rock-salt YTe (Fm-3m): calculated and measured properties

Band gap: calculated: rev-vdW-DF2 0.00 eV; PBE 0.00 eV; LDA 0.00 eV; r2SCAN+SOC 0.00 eV; PBEsol 0.00 eV; HSE06 0.00 eV; r²SCAN 0.00 eV; optPBE-vdW 0.00 eV; LAK 0.00 eV; rSCAN 0.00 eV; r2SCAN+rVV10 0.00 eV; PBEsol+SOC 0.00 eV; v2-sregTM 0.00 eV; revPBE 0.00 eV | experiment: 0 eV (a metal, no gap)
Bulk modulus: calculated: PBEsol 69 GPa; LDA 74 GPa; r²SCAN 66 GPa; PET-OMAD-S (machine-learned potential) 68.15 GPa; PBE 62.3 GPa; PET-MAD-S 1.6 (machine-learned potential) 61.21 GPa; PET-OMat-S (machine-learned potential) 60.05 GPa; rev-vdW-DF2 65.68 GPa; HSE06 67.25 GPa; optPBE-vdW 61.57 GPa; r2SCAN+rVV10 69 GPa | experiment: 67 GPa (powder, high-pressure energy-dispersive XRD)
Lattice constant a: calculated: PBE 6.168 Å; r²SCAN 6.165 Å; PBEsol 6.071 Å | experiment: 6.095 Å (NaCl type); 6.098 Å (NaCl type, 298 K); 6.114 Å (diffraction); 6.103 Å (powder X-ray diffraction)
Volume: calculated: optPBE-vdW 29.68 Å³/atom; PBE 29.33 Å³/atom; revPBE 29.78 Å³/atom; WC 28.22 Å³/atom; PBEsol 28.09 Å³/atom; LAK 30.51 Å³/atom; HSE06 28.9 Å³/atom; r²SCAN 29.29 Å³/atom; r2SCAN+SOC 29.28 Å³/atom; LDA 27.37 Å³/atom; PET-MAD-S 1.6 (machine-learned potential) 29.13 Å³/atom; r2SCAN+rVV10 28.91 Å³/atom; SOGGA11 29.3 Å³/atom; PET-OMat-S (machine-learned potential) 29.32 Å³/atom | experiment: 28.57 Å³/atom (diffraction)